First-principles data

We ran DFT-PBE on In2Y3Al3N8 (space group Pm, no. 6) and found that its hole mass (harmonic mean over directions) is 1.361 m_e.
When CsMn2B2 (space group I4/mmm, no. 139) is calculated with BLYP, the net moment is 0.7 μB per atom.
When rutile GeO2 (space group P42/mnm) (-1% uniaxial strain along [001]) is calculated with DFT-PBE, the mean electron mass is 0.19 electron masses.
When B1 cesium fluoride is calculated with r²SCAN+rVV10, the theoretical smallest direct gap is 6.067 eV.
We ran DFT (r2SCAN) on an ultrathin sheet of molybdenum ditelluride (uniaxially strained by +4.8% along a shortest lattice vector) and found that its ionization potential is 5.1 eV.
We ran rev-vdW-DF2 on tellurobismuthite (bismuth telluride) and found that its theoretical smallest direct gap is 0.264 eV. In experiments on it, the smallest direct gap is 0.18 eV.
We ran DFT-PBEsol on Al3B5N8 (space group Cm, no. 8) (uniaxially strained by +2% along [100], zero transverse strain) and found that its mean electron mass is 0.42 electron masses.
We ran DFT (LDA) on Hf3ZrO8 (space group P-42m, no. 111) (ε_[001] = -1%, uniaxial) (remark: doubtful) and found that its hole mass (harmonic mean over directions) is 1.562 m_e.
We ran DFT-PBE on Li2PbNAs (space group P4/mmm, no. 123) and found that its lowest optical phonon at the zone centre (negative if imaginary) is -30.70 cm⁻¹.
When Ga2AlSb3 (space group I-4m2, no. 119) (-1% equibiaxial strain in (001)) is calculated with MACE-MPA-0 (machine-learned potential), the energy relative to the unstrained cell is 1.275 meV/atom and the mean in-plane stress, positive in tension is -0.691 GPa.
We ran DFT (r2SCAN) on WMo2N3 (space group P-3m1) and found that its density of states within about 0.4 eV of the Fermi level is 0.455 states/eV per atom and its energy relative to the P-6m2 order is -2.404 meV/atom.
We ran PBE+U on GeZrO4 (space group Cmmm, no. 65) (remark: without LO-TO splitting) and found that its top optical phonon is 752 cm⁻¹. Experiment gives GeZrO4 (I41/a) a highest zone-centre phonon of 802 cm⁻¹ (powder, Raman spectroscopy).
We ran SevenNet-0 (machine-learned potential) on Y2CoSn8 (space group P4/mmm, no. 123) and found that its shear modulus (Hill average) is 9.10 GPa, its Young's modulus (Hill average) is 26.04 GPa, its elastic constant C11 is 76.81 GPa, its elastic constant C12 is 54.23 GPa, its elastic constant C13 is 58.26 GPa and its elastic constant C33 is 74.71 GPa.
When Y3InAlN5 (space group Cm, no. 8) (using the Sc3InAlN5 cell parameters) is calculated with WC, the theoretical smallest direct gap is 0.998 eV.
We ran DFT-PBEsol on Pb3ZnS4 (space group R-3m, no. 166) (under 0.5 GPa) and found that its change in volume is -0.743 %.
When FeSi-type cobalt monosilicide is calculated with DFT-PBEsol (remark: doubtful: it includes the strain energy of another functional's geometry), the energy of formation is -0.7 eV per atom. Measurements on it find a formation enthalpy of -100.5 kJ/mol, or -0.5208 eV/atom (cubic).
When CsCl-type PdMg is calculated with DFT (r2SCAN), the volume is 16 Å³ per atom. As measured, it has a volume of 15.78 Å³/atom (diffraction).
We ran WC on TmNiBi (space group F-43m) (remark: doubtful: the run may have ended in a false, metastable or unconverged electronic or spin state) and found that its net moment is 0.6 μB per atom.
We ran CHGNet 0.3.0 (machine-learned potential) on BaAl2B2O7 (space group R32) (-1.5% biaxial strain in the (0001) plane) and found that its volume is 15 Å³ per atom.
When K2AgGaCl6 (space group Fm-3m, no. 225) (-1% equibiaxial strain in (111)) is calculated with DFT (LDA), the theoretical band gap is 0.4 eV.
When WMn (space group Pm-3m, no. 221) is calculated with DFT-PBEsol (remark: not the ground state), the bulk modulus is 290 GPa.
We ran DFT-PBE on CuInSTe (space group I212121, no. 24) (strained +3.6% in shear between [100] and [010]) and found that its mean distance to the nearest neighbour is 2.469 Å, its shortest distance from Te to its first shell of neighbours is 2.629 Å and its longest distance from Te to its first shell of neighbours is 2.810 Å.
We ran DFT-PBEsol on BaCaGa4O8 (space group Imm2, no. 44) (+2% equibiaxial strain in (001)) and found that its theoretical smallest direct gap is 3.067 eV.
When Ge5SiN8 (space group F-43m, no. 216) (+3% equibiaxial strain in (111)) is calculated with HSE06@PBE, the theoretical smallest direct gap is 2.441 eV.
We ran DFT (r2SCAN) on MgLa2WO6 (space group R-3) (+1.2% biaxial strain in the (11-20) plane) and found that its theoretical band gap is 0.2 eV.
When β-SnSe (space group Cmcm) is calculated with rev-vdW-DF2, the lattice constant a is 4.261 Å, the lattice constant b is 11.78 Å, the lattice constant c is 4.279 Å, the density is 6.114 g/cm³, the mean distance to the nearest neighbour is 2.742 Å and the shortest distance from Se to its first shell of neighbours is 2.742 Å. Experimentally, SnSe (orthorhombic, Pnma) has a density of 6.174 g/cm³.
We ran rev-vdW-DF2 on α-PbO2-type SnO2 (space group Pbcn) and found that its theoretical band gap is 1.2 eV. Experimentally, SnO2 (Pbcn) has a band gap of 3.74 eV (film, optical transmission).
When strontium chromate (space group I41/amd, no. 141) is calculated with DFT-PBEsol (remark: doubtful), the hole mass (harmonic mean over directions) is 5.095 m_e.
When SnSiO4 (space group P-3m1, no. 164) is calculated with DFT (r2SCAN), the volume is 22 Å³ per atom.
When In3Al2GaN3As3 (space group Cm) is calculated with PET-MAD-S 1.6 (machine-learned potential), the lowest optical phonon at the zone centre (negative if imaginary) is 80.09 cm⁻¹.
We ran PBE+D4 on Na3As-type rubidium arsenide (-1% equibiaxial strain in (0001)) and found that its energy relative to the unstrained cell is 0.669 meV/atom and its mean in-plane stress, positive in tension is -0.271 GPa.
When Ca5CdO6 (space group Cm) (-0.75% uniaxial strain along [100]) is calculated with DFT-PBEsol, the volume is 16 Å³ per atom.